Simulation summary

compound & symmetry & system & experiment & method & remark & result \\
\hline
WLuSr$_{2}$O$_{6}$ & #12 & - & - & r2SCAN+D3(BJ) & - & calculated band gap 0.00 eV \\
TiRhCuGa & F-43m & - & - & DFT (PBEsol) & - & energy of formation -0.53 eV/atom \\
Ni$_{2}$LaGe & #166 & - & - & r2SCAN meta-GGA & - & resistivity times mean free path, ρλ (along c) 31.29 10⁻¹⁶ Ω m² \\
hexagonal diamond elemental silicon & - & biaxially strained by -1.5% in the (10$\bar{1}$0) plane & unstrained Si (Fd-3m): volume = 20.02 Å³/atom (diffraction) & GFN1-xTB (tight binding) & - & volume 21.6 Å³/atom \\
Cu2InGaSe4 & I-4 & - & - & DFT (PBEsol) & - & highest zone-centre vibration of the computed cell 312.1 cm⁻¹; energy of mixing from CuInSe2 and CuGaSe2 in the I-42m structure -4.387 meV/atom \\
Ru$_{2}$SrS$_{4}$O$_{2}$ & #5 & biaxially strained by +1% in the (001) plane & - & r2SCAN meta-GGA & - & density of states within about 0.2 eV of the Fermi level 0.463 states/eV per atom; energy relative to the unstrained cell 1.945 meV/atom; mean in-plane stress, positive in tension 1.683 GPa \\
AlBP$_{2}$ & #115 & biaxially strained by +1% in the (001) plane & - & DFT-LDA & - & calculated smallest direct gap 0.663 eV \\
Sn$_{5}$C$_{3}$ & #121 & - & - & DFT (PBEsol) & - & volume 19.7 Å³/atom \\
Ag2SnS2Te & Imm2 & - & - & r2SCAN meta-GGA & - & calculated band gap 0.37 eV \\
LaO2 & Immm & - & - & HSE06+BSE & doubtful & binding energy of the lowest direct exciton 1.403 eV; energy of the lowest bright exciton 3.405 eV; refractive index at 589 nm with excitons 1.986 \\
Cu$_{7}$Ag & #123 & - & - & EAM (force field) & - & lowest optical phonon at the zone centre (negative if imaginary) 54.63 cm⁻¹ \\
Al$_{2}$BeTe$_{2}$Se$_{2}$ & #1 & - & - & r2SCAN+rVV10 & doubtful & mean electron mass 0.42 m_e \\
Cd$_{2}$ZnSe$_{3}$ & #156 & uniaxial [0001] strain of -3% & unstrained Cd2ZnSe3 (alloy, P63mc): band gap = 1.99 eV (295 K, photoluminescence) & RS-DDH & - & calculated smallest direct gap 1.675 eV \\
ZrPtF$_{6}$ & #148 & - & - & r2SCAN meta-GGA & - & density of states within about 0.2 eV of the Fermi level 0.870 states/eV per atom \\
Ag2PbO2 & C2/c & - & volume = 17.30 Å³/atom (diffraction) & PET-OMat-S (machine-learned potential) & - & volume 18.5 Å³/atom \\
InAgMg$_{2}$Te$_{4}$ & #121 & - & - & HSE06 hybrid DFT & - & energy of formation -0.72 eV/atom \\
Zn$_{2}$MgO$_{3}$ & #119 & at a pressure of 8 GPa & - & AM05 & - & volume 11.3 Å³/atom \\
Au$_{5}$Ti & #65 & at a pressure of 10 GPa & - & HSEsol & - & volume 15.9 Å³/atom \\
Be$_{4}$NaAs$_{3}$ & #123 & - & - & GAM & - & lowest optical phonon at the zone centre (negative if imaginary) -27.29 cm⁻¹ \\
Pd$_{3}$Hf$_{5}$ & #123 & - & - & r2SCAN meta-GGA & - & density 13.18 g/cm³; mean distance to the nearest neighbour 2.870 Å; lattice constant a 3.267 Å; lattice constant c 14.30 Å; mean distance from the Pd site to its first shell of neighbours 2.991 Å \\
TaTi2N3 & P63mc & - & - & DFT (PBEsol) & - & density of states within about 0.4 eV of the Fermi level 0.614 states/eV per atom; shear modulus (Hill average) 42.97 GPa; Young's modulus (Hill average) 121.2 GPa; elastic constant C11 295.0 GPa; elastic constant C12 180.5 GPa; elastic constant C13 186.2 GPa \\
MoSnS3Se & C2/m & on the lattice of ZrSnS3Se & - & DFT (PBEsol) & - & density of states within about 0.4 eV of the Fermi level 0.557 states/eV per atom \\
TaCoIr2 & I-4m2 & - & - & r2SCAN meta-GGA & - & lattice constant a 3.802 Å; lattice constant c 7.739 Å; density 18.54 g/cm³; mean distance to the nearest neighbour 2.688 Å \\
Cd2Hg5Te7 & R3m & - & - & PBEsol+D3(BJ) & doubtful: it includes the strain energy of another functional's geometry & energy of formation -0.08 eV/atom \\
Cd3Zn3S2Te4 & Cm & - & - & Stillinger-Weber (force field) & - & bulk modulus 60 GPa \\
ordered Lu$_{2}$Se$_{1.5}$S$_{1.5}$ & #26 & - & - & r2SCAN meta-GGA & - & mean electron mass 0.36 m_e \\
Ti3AsN2 & P63/mmc & at the lattice parameters of Ti3AuN2 & - & DFT-LDA & doubtful: the average over energy may be far from the value at the Fermi level itself, and can even change the other way & density of states within about 0.4 eV of the Fermi level 0.636 states/eV per atom \\
ordered Sn$_{0.4}$Ge$_{0.6}$Se$_{0.4}$Te$_{0.2}$S$_{0.4}$ & #8 & - & - & HSE06 hybrid DFT & doubtful: it includes the strain energy of another functional's geometry & energy of mixing from Sn2Ge3Se2Te3 and Sn2Ge3Se2S3 in the Cm structure 1.666 meV/atom \\
SbS2 & C2/m & +0.5% biaxial strain in the (001) plane & - & r2SCAN+D3(BJ) & - & longest distance from S to its first shell of neighbours 2.726 Å; strain normal to the (001) plane -0.232 % \\
PdCaH$_{6}$ & #166 & - & - & PET-MAD-S 1.6 (machine-learned potential) & - & elastic constant C44 21.78 GPa; Poisson's ratio (Hill average) 0.237; longitudinal speed of sound in a polycrystal 4.804 km/s; transverse speed of sound in a polycrystal 2.820 km/s; elastic Debye temperature 443.2 K \\
ordered Cd$_{0.375}$Zn$_{0.625}$S$_{0.625}$Se$_{0.375}$ & #156 & - & - & DFT (PBEsol) & - & volume 22.4 Å³/atom \\
AlLaSeS & #6 & - & - & DFT (PBEsol) & - & volume 22.2 Å³/atom \\